F$_{8}$Sn$_{2}$Zr [P$\bar{1}$] by diffusion Monte Carlo on cohesion (with LDA's fixed nodes) -> DMC cohesive energy 4.88 eV atom⁻¹
MgBe3Si4N8 [P1], no spin by DFT (r2SCAN) -> E$_{form}$ -1.35 eV atom⁻¹
S$_{3}$Sb$_{4}$ (11$\bar{2}$3) [R$\bar{3}$m] by r2SCAN+rVV10 -> WF 4.25 eV
CoNi7 [Fm-3m], neutral Ni vacancy, Ni-rich by DFT (r2SCAN) -> defect formation enthalpy ΔH$_{f}$ 1.63 eV
La2PdSb2 [P63mc] by r2SCAN+rVV10 -> mean atomic volume 29.0 Å³ per atom
perovskite YTiO3 [Pnma] by DFT (r2SCAN) -> mean atomic volume 11.5 Å³ per atom [expt.: volume = 11.47 Å³/atom (127 K, diffraction)]
hexagonal Ni$_{3}$Sn (10$\bar{1}$0) by RPBE -> ΔE_COOH* (RPBE) -0.39 eV, ΔE_HCOO* (RPBE) -0.94 eV, DFT-RPBE adsorption energy of COOH relative to that of HCOO 0.554 eV
Ba2GaHP4O14 [P-1] by r2SCAN+rVV10 -> bulk modulus 71 GPa
BaH$_{6}$IrNa [F$\bar{4}$3m] by DFT (r2SCAN) -> E$_{form}$ -0.62 eV atom⁻¹
As$_{3}$Ga$_{5}$Te$_{3}$ (132) [Pmm2] by r2SCAN+rVV10 -> surface energy per unit area 0.66 J/m^2
In$_{2}$SeTe [R3m] by DD-RSH-CAM with spin-orbit coupling -> theoretical energy by which the lowest direct gap exceeds the band gap with the DD-RSH-CAM functional 0.01 eV
Cd$_{2}$Ge$_{2}$K [I4/mmm] by DFT (r2SCAN) -> net magnetization 0.00 Bohr magnetons per atom
gallium dichloride [Pnna], NSP calculation by r2SCAN+rVV10 -> ρ 2.96 g/cm^3, cohesive energy 3.11 eV atom⁻¹ [expt.: GaCl2 (orthorhombic, Pnna): density = 2.74 g/cm³ (298 K)]
NbTe$_{5}$ [Cmcm] by r2SCAN+rVV10 -> ρ 6.27 g/cm^3, formation energy with respect to competing phases 62 meV/atom, cohesive energy 3.47 eV atom⁻¹, total density of states (TDOS) at E$_{F}$ 0.40 per eV per atom
BiTeZr$_{3}$ [P4/nmm] by r2SCAN+rVV10 -> mean atomic volume 25.5 Å³ per atom
Sc8ZrN6 [R-3], (2-1-16) surface by DFT (r2SCAN) -> WF 2.52 eV
strontium tungstate [P2$_{1}$/c] by r2SCAN+rVV10 -> ρ 6.37 g/cm^3, formation energy with respect to competing phases 42 meV/atom, cohesive energy 6.50 eV atom⁻¹ [expt.: SrWO4 (scheelite, I41/a): density = 6.35 g/cm³ (calculated from X-ray cell)]
RhSn$_{2}$Y [Cmcm] by DFT (r2SCAN) -> bulk modulus 100 GPa
Be$_{15}$MnP$_{32}$Sn$_{16}$ [P$\bar{4}$] by DFT (r2SCAN) -> theoretical E$_{g}$ 0.90 eV
AlSbTa$_{6}$ [Pm$\bar{3}$] by DFT (r2SCAN) -> shear modulus 52 GPa, Young's modulus 143 GPa
Al$_{2}$I$_{8}$Sn [C2/m] by r2SCAN+rVV10 -> mean atomic volume 42.2 Å³ per atom
cadmium metatantalate [Pbcn] by r2SCAN+rVV10 -> shear modulus 62 GPa, Young's modulus 165 GPa
Au$_{9}$In$_{2}$La$_{3}$ (001) [Immm] by DFT (r2SCAN) -> surface energy per unit area 0.92 J/m^2
La$_{3}$Rh$_{2}$ [R$\bar{3}$] by DFT (r2SCAN) -> mean atomic volume 26.5 Å³ per atom